Computed values

Q: What does DFT-r2SCAN give for Bi2CuO4 [I4/mmm]?
A: The dE_g/dP is 2.3 meV/GPa, the calculated ∂E<sub>g</sub>/∂(ln V) is -0.34 eV, the logarithmic derivative of the magnetic moment with respect to volume is 0.16 and the bulk modulus is 145 GPa.

Q: What does r2SCAN+rVV10 give for C28H32Cl2MnN8O2 [P-1]?
A: The dE_g/dP is -149 meV/GPa, the calculated ∂E<sub>g</sub>/∂(ln V) is 2.02 eV, the calculated dE_g^dir/d ln V is 1.92 eV, the logarithmic derivative of the magnetic moment with respect to volume is -0.01 and the bulk modulus is 13.6 GPa.

Q: What does r2SCAN+rVV10 give for Rb<sub>2</sub>K<sub>2</sub>CdAs<sub>2</sub> [No. 166]?
A: The dE_g/dP is 87.6 meV/GPa, the calculated ∂E<sub>g</sub>/∂(ln V) is -1.41 eV, the calculated dE_g^dir/d ln V is -1.95 eV and the bulk modulus is 16.1 GPa.

Q: What does DFT-r2SCAN give for Gd(SeO<sub>3</sub>)Cl [No. 62]?
A: The dE_g/dP is 36.4 meV/GPa, the calculated ∂E<sub>g</sub>/∂(ln V) is -1.14 eV, the calculated dE_g^dir/d ln V is -1.11 eV, the logarithmic derivative of the magnetic moment with respect to volume is 0.01 and the bulk modulus is 31.2 GPa.

Q: What does DFT-r2SCAN give for RhF3 [R-3c]?
A: The dE_g/dP is 35.4 meV/GPa, the calculated ∂E<sub>g</sub>/∂(ln V) is -2.36 eV, the calculated dE_g^dir/d ln V is -3.14 eV and the bulk modulus is 66.8 GPa.

Task: estimate the DFT-r2SCAN result for La<sub>7</sub>VO<sub>7</sub>Se<sub>5</sub> [No. 63].
Answer: dE_g/dP -9.1 meV/GPa, calculated ∂E<sub>g</sub>/∂(ln V) 0.69 eV, calculated dE_g^dir/d ln V 0.85 eV, logarithmic derivative of the magnetic moment with respect to volume 0.20 and bulk modulus 75.8 GPa

Task: estimate the r2SCAN+rVV10 result for C15H8BrNS2 [P-1].
Answer: dE_g/dP -102 meV/GPa, calculated ∂E<sub>g</sub>/∂(ln V) 1.13 eV, calculated dE_g^dir/d ln V 1.14 eV and bulk modulus 11.1 GPa

Task: estimate the DFT-r2SCAN result for Cu<sub>2</sub>CdGeTe<sub>2</sub>S<sub>2</sub> [No. 42].
Answer: dE_g/dP 41.0 meV/GPa, calculated ∂E<sub>g</sub>/∂(ln V) -2.49 eV, calculated dE_g^dir/d ln V -2.49 eV and bulk modulus 60.6 GPa

Task: estimate the DFT-r2SCAN result for LaVSe3 [Pnma].
Answer: dE_g/dP 8.2 meV/GPa, calculated ∂E<sub>g</sub>/∂(ln V) -0.62 eV, calculated dE_g^dir/d ln V 0.09 eV, logarithmic derivative of the magnetic moment with respect to volume 0.42 and bulk modulus 75.9 GPa

Task: estimate the DFT-r2SCAN result for CsLiFeS<sub>2</sub> [No. 67].
Answer: dE_g/dP -9.2 meV/GPa, calculated ∂E<sub>g</sub>/∂(ln V) 0.28 eV, calculated dE_g^dir/d ln V 0.28 eV, logarithmic derivative of the magnetic moment with respect to volume 0.03 and bulk modulus 30.8 GPa

Task: estimate the r2SCAN+rVV10 result for Mg(ClO<sub>4</sub>)<sub>2</sub>·2H<sub>2</sub>O [No. 12].
Answer: dE_g/dP 89.7 meV/GPa, calculated ∂E<sub>g</sub>/∂(ln V) -1.64 eV, calculated dE_g^dir/d ln V -2.29 eV and bulk modulus 18.3 GPa

Task: estimate the DFT-r2SCAN result for Cu<sub>2</sub>ZnSnS<sub>4</sub> [No. 111].
Answer: dE_g/dP 25.7 meV/GPa, calculated ∂E<sub>g</sub>/∂(ln V) -2.00 eV, calculated dE_g^dir/d ln V -2.52 eV and bulk modulus 77.7 GPa
In experiments on Cu2ZnSnS4 (ordered kesterite, I-4), the bulk modulus is 74 GPa (300 K, high-pressure powder XRD).

Q: What does r2SCAN+rVV10 give for Cs2SnTe2Se [C2/m]?
A: The dE_g/dP is -81.8 meV/GPa, the calculated ∂E<sub>g</sub>/∂(ln V) is 0.86 eV, the calculated dE_g^dir/d ln V is 0.86 eV and the bulk modulus is 10.5 GPa.

Task: estimate the r2SCAN+U result for K<sub>4</sub>Fe<sub>3</sub>F<sub>12</sub> [No. 12].
Answer: dE_g/dP -14.7 meV/GPa, calculated ∂E<sub>g</sub>/∂(ln V) 0.70 eV, calculated dE_g^dir/d ln V 0.30 eV, logarithmic derivative of the magnetic moment with respect to volume 0.03 and bulk modulus 47.4 GPa

Q: What does DFT-r2SCAN give for BaGeSi [No. 198]?
A: The dE_g/dP is -3.5 meV/GPa, the calculated ∂E<sub>g</sub>/∂(ln V) is 0.18 eV, the calculated dE_g^dir/d ln V is 0.20 eV and the bulk modulus is 51.3 GPa.

Task: estimate the DFT-r2SCAN result for mitscherlichite (K<sub>2</sub>CuCl<sub>4</sub>·2H<sub>2</sub>O).
Answer: dE_g/dP -31.8 meV/GPa, calculated ∂E<sub>g</sub>/∂(ln V) 0.69 eV, calculated dE_g^dir/d ln V 2.14 eV, logarithmic derivative of the magnetic moment with respect to volume 0.03 and bulk modulus 21.7 GPa

Q: What does DFT-r2SCAN give for LaTeF [P-6m2]?
A: The dE_g/dP is -23.7 meV/GPa, the calculated ∂E<sub>g</sub>/∂(ln V) is 1.73 eV, the calculated dE_g^dir/d ln V is 1.73 eV and the bulk modulus is 73.0 GPa.

Q: What does DFT-r2SCAN give for Ba3IrO6 [Fm-3m]?
A: The dE_g/dP is -7.7 meV/GPa, the calculated ∂E<sub>g</sub>/∂(ln V) is 0.81 eV, the calculated dE_g^dir/d ln V is 0.75 eV, the logarithmic derivative of the magnetic moment with respect to volume is 0.11 and the bulk modulus is 104 GPa.

Q: What does DFT-r2SCAN give for LiSr<sub>3</sub>AuO<sub>6</sub> [No. 167]?
A: The dE_g/dP is 17.1 meV/GPa, the calculated ∂E<sub>g</sub>/∂(ln V) is -1.74 eV, the calculated dE_g^dir/d ln V is -1.38 eV and the bulk modulus is 102 GPa.

Task: estimate the DFT-r2SCAN result for K<sub>3</sub>AlO<sub>3</sub> [No. 12].
Answer: dE_g/dP 112 meV/GPa, calculated ∂E<sub>g</sub>/∂(ln V) -4.96 eV, calculated dE_g^dir/d ln V -4.49 eV and bulk modulus 44.4 GPa

Q: What does DFT-r2SCAN give for InTi<sub>4</sub>Se<sub>8</sub> [No. 216]?
A: The dE_g/dP is 4.0 meV/GPa, the calculated ∂E<sub>g</sub>/∂(ln V) is -0.22 eV, the calculated dE_g^dir/d ln V is -0.17 eV, the logarithmic derivative of the magnetic moment with respect to volume is 0.43 and the bulk modulus is 54.9 GPa.

Task: estimate the r2SCAN+U result for barium hexaferrite (BaFe<sub>12</sub>O<sub>19</sub>).
Answer: dE_g/dP -17.4 meV/GPa, calculated ∂E<sub>g</sub>/∂(ln V) 3.14 eV, logarithmic derivative of the magnetic moment with respect to volume 0.10 and bulk modulus 181 GPa

Q: What does r2SCAN+rVV10 give for Ba<sub>2</sub>S<sub>3</sub> [No. 109]?
A: The dE_g/dP is -21.9 meV/GPa, the calculated ∂E<sub>g</sub>/∂(ln V) is 0.83 eV, the calculated dE_g^dir/d ln V is 0.85 eV and the bulk modulus is 38.0 GPa.

Task: estimate the DFT-r2SCAN result for La<sub>3</sub>ScS<sub>6</sub> [No. 58].
Answer: dE_g/dP -44.0 meV/GPa, calculated ∂E<sub>g</sub>/∂(ln V) 3.31 eV, calculated dE_g^dir/d ln V 3.31 eV and bulk modulus 75.3 GPa

Q: What does DFT-r2SCAN give for B4 Cu1 Li6 O10 [#2]?
A: The dE_g/dP is 6.5 meV/GPa, the calculated ∂E<sub>g</sub>/∂(ln V) is -0.35 eV, the calculated dE_g^dir/d ln V is 1.16 eV, the logarithmic derivative of the magnetic moment with respect to volume is 0.06 and the bulk modulus is 53.6 GPa.

Task: estimate the DFT-r2SCAN result for Ca<sub>3</sub>AlP<sub>3</sub> [No. 62].
Answer: dE_g/dP -38.3 meV/GPa, calculated ∂E<sub>g</sub>/∂(ln V) 2.07 eV, calculated dE_g^dir/d ln V 2.07 eV and bulk modulus 53.9 GPa

Task: estimate the DFT-r2SCAN result for ScGaF6 [Fm-3m].
Answer: dE_g/dP 67.0 meV/GPa, calculated ∂E<sub>g</sub>/∂(ln V) -7.49 eV, calculated dE_g^dir/d ln V -7.51 eV and bulk modulus 112 GPa

Task: estimate the r2SCAN+rVV10 result for In<sub>8</sub>As<sub>7</sub>P [No. 216].
Answer: dE_g/dP 89.0 meV/GPa, calculated ∂E<sub>g</sub>/∂(ln V) -5.47 eV and bulk modulus 61.4 GPa

Q: What does DFT-r2SCAN give for BaZn<sub>2</sub>(BO<sub>3</sub>)<sub>2</sub> [No. 2]?
A: The dE_g/dP is 56.6 meV/GPa, the calculated ∂E<sub>g</sub>/∂(ln V) is -3.71 eV, the calculated dE_g^dir/d ln V is -2.97 eV and the bulk modulus is 65.4 GPa.

Task: estimate the DFT-r2SCAN result for CaSnV<sub>2</sub>O<sub>8</sub> [No. 12].
Answer: dE_g/dP 22.7 meV/GPa, calculated ∂E<sub>g</sub>/∂(ln V) -1.34 eV, calculated dE_g^dir/d ln V -0.05 eV and bulk modulus 58.9 GPa

Task: estimate the DFT-r2SCAN result for Cs<sub>2</sub>PbO<sub>3</sub> [No. 63].
Answer: dE_g/dP 66.6 meV/GPa, calculated ∂E<sub>g</sub>/∂(ln V) -2.79 eV, calculated dE_g^dir/d ln V -2.93 eV and bulk modulus 41.9 GPa

Q: What does DFT-r2SCAN give for tetragonal SrTiO<sub>3</sub> [No. 140]?
A: The dE_g/dP is 17.6 meV/GPa, the calculated ∂E<sub>g</sub>/∂(ln V) is -3.28 eV, the calculated dE_g^dir/d ln V is -3.28 eV and the bulk modulus is 186 GPa.
Experimentally, SrTiO3 (cubic perovskite, Pm-3m) has a bulk modulus of 173.3 GPa.